{"compound": "tetragonal CoGa2O4 (cobalt gallate)", "space_group": "I4_1/amd", "system": "Sb_{Co}, substituted fraction x = 1/4", "method": "PBE+U", "remark": "doubtful: the moment doesn't fit the electron count, so bands are partly filled on this k-mesh", "net spin moment of the cell [μB]": 2.578, "largest spin moment on one atom [μB]": 2.614}
{"compound": "trigonal In2NP(11-20) slab", "space_group": "P3m1", "system": "slab thickness = 5.8 Å", "method": "hybrid DFT (HSE06)", "calculated band gap [eV]": 1.28}
{"compound": "B1 chromium nitride", "method": "DFT (PBEsol)", "remark": "not the ground state", "density of states within about 0.4 eV of the Fermi level [states/eV per atom]": 0.992, "spin polarisation near the Fermi level [%]": 52.30, "largest spin moment on one atom [μB]": 1.731, "observed": "ordered moment = 2.4 μB (for Cr, in the orthorhombic phase below the Néel point, by neutron diffraction)"}
{"compound": "monoclinic InGaAs2(100) slab", "space_group": "C2", "system": "slab thickness = 21.1 Å", "method": "DFT (PBEsol)", "remark": "doubtful: it includes the strain energy of another functional's geometry", "surface energy [J/m²]": 0.61}
{"compound": "In2Ga2AlAs5", "space_group": "Cm", "system": "Hg substituting for In (site 1 of 2), 1 in 6", "method": "DFT (PBEsol)", "substitution energy [eV]": 1.02}
{"compound": "trigonal In2GaAlP4", "space_group": "P3m1", "method": "DFT (PBE)", "lattice constant a [Å]": 4.041, "lattice constant c [Å]": 13.34, "density [g/cm³]": 3.963, "mean distance to the nearest neighbour [Å]": 2.449, "shortest distance between two atoms [Å]": 2.381}
{"compound": "tetragonal AlInSb2", "space_group": "P-4m2", "method": "PET-OMAD-S+D3(BJ) (machine-learned potential)", "bulk modulus [GPa]": 50}
{"compound": "trigonal TiCrS2", "space_group": "P-3m1", "method": "DFT (PBE)", "lattice constant a [Å]": 3.390, "lattice constant c [Å]": 5.952, "density [g/cm³]": 4.596, "mean distance to the nearest neighbour [Å]": 2.444, "shortest distance between two atoms [Å]": 2.429}